Calculated properties

Compound, Symmetry, System, lab value, Functional, Remark, Volume [Å³ per atom]
S5SeW2Zr, #8, at 4.5 GPa, -, SCAN+rVV10, -, 19
Se3SiTl2, #2, -2.4% biaxial strain in the (001) plane, -, SevenNet-0 (machine-learned potential), -, 32
CuIr3, #65, -, -, HSE06 hybrid DFT, -, 14
ordered Hg0.75Zn0.25S0.25Te0.75, #160, -1.2% biaxial strain in the (11-20) plane, -, DFT-LDA, -, 29
ordered Cd0.25Hg0.75Se0.5Te0.5, #35, -, -, PET-OMAD-S (machine-learned potential), -, 32
AgGaSc, #187, +0.75% uniaxial strain along [1-100], -, rSCAN, -, 18
WC-type MoP, -, -, volume = 14.35 Å³/atom (diffraction), DFT-LDA, -, 14
IrPdSc2, #65, -, -, r2SCAN meta-GGA, -, 17
AgAuSc2, #225, -, -, DFT-LDA, -, 18
Pt2Si, #71, -, Pt2Si (I4/mmm): volume = 15.49 Å³/atom (diffraction), r2SCAN meta-GGA, -, 14
ordered AuAlSe1.5Te0.5, #5, at 2 GPa, -, DFT (PBEsol), doubtful: it relaxed to a cell whose proportions differ from the given one's by over 8%, 23
GaN4Sc2Y, #12, -, -, DFT (PBEsol), -, 12
ordered Cd0.2Mg0.8Se0.8Te0.2, #44, -, -, r2SCAN meta-GGA, -, 28
GeSi4Sn, #44, at 2 GPa, -, DFT (PBEsol), -, 22
L21 AlNi2Ta, -, +1% biaxial strain in the (001) plane, -, EAM (force field), -, 14
CTaZr3, #221, -, -, DFT (PBEsol), -, 18
osbornite (NTi), -, -2% biaxial strain in the (111) plane, unstrained NTi (Fm-3m): volume = 9.51 Å³/atom (diffraction), r2SCAN meta-GGA, -, 9
ordered ScRhTe0.5S0.5, #115, -, -, PET-OMat-S (machine-learned potential), -, 19
HfS2Se4W2, #156, -, -, r2SCAN+rVV10, -, 21
CSbSc2, #194, -, -, rev-vdW-DF2, -, 18
RuSi2Ti2, #127, -, -, PET-OMat-S (machine-learned potential), -, 15
F3KLi2, #71, -, -, PET-MAD-S 1.6 (machine-learned potential), -, 11
Cu2FeGa4, #139, -2% biaxial strain in the (100) plane, -, HSE06 hybrid DFT, -, 14
AlOPSe3, #1, -, -, r2SCAN meta-GGA, -, 24
gamma-TiCu, P4/nmm, -, volume = 14.22 Å³/atom (diffraction), GAM, -, 15
IrAl5, Pmmm, -, -, optPBE-vdW, -, 15
Se2Te4W3, #187, -2.4% uniaxial strain along [0001], -, r2SCAN+rVV10, -, 24
chalcopyrite AlCuTe2, -, -, -, HSE06 hybrid DFT, -, 28
HfCoNiSi3, R3m, -0.5% biaxial strain in the (0001) plane, -, HSE06 hybrid DFT, -, 14
rock-salt CNb, #225, +0.75% uniaxial strain along [111], unstrained CNb (Fm-3m): volume = 11.16 Å³/atom (diffraction), HSE06 hybrid DFT, -, 11
AsB5N2P2, #160, -, -, DFT (PBEsol), -, 10
As2BrCClSr2, #8, -0.5% uniaxial strain along [010], -, SevenNet-0+D3(BJ) (machine-learned potential), doubtful: it relaxed to a cell whose proportions differ from the given one's by over 8%, 27